First-principles data

| Crystal | Space group | Functional | Remark | Result | experiment |
|---|---|---|---|---|---|
| CrSc3O6 | R-3, No. 148 | HSE06+D3 | without LO-TO splitting | ω_max(Γ) 728 cm-1 | - |
| AlNb2C MAX phase | - | r2SCAN | - | average volume per atom 14.6 Å^3/atom | - |
| inverse spinel magnesium ferrite | Imma, No. 74 | r2SCAN+U | - | unit-cell parameter a 5.928 angstrom; lattice constant b 5.930 angstrom; unit cell dimension c 8.367 angstrom | - |
| L12 Au3Pd | - | RPBE | - | formation energy -0.07 eV per atom | Au3Pd (alloy, Fm-3m): formation enthalpy -32 kJ/mol (298 K, direct reaction calorimetry) |
| MnSiO3 | P21/c | r2SCAN+D4 | - | average volume per atom 11.3 Å^3/atom | volume 11.39 Å³/atom (diffraction) |
| wittichenite (Cu3BiS3) | - | HSEsol | - | highest Γ-point phonon frequency including LO-TO splitting 358 cm-1 | - |
| KSi2P3 | C2/c | r2SCAN0 | - | unit-cell parameter a 10.143 angstrom; lattice constant b 10.143 angstrom; unit cell dimension c 21.103 angstrom; unit-cell angle β 96.92 degrees | - |
| CeRhAs | Pnma | r2SCAN | in its own antiferromagnetic order | magnetic moment 0.00 μ_B/atom | - |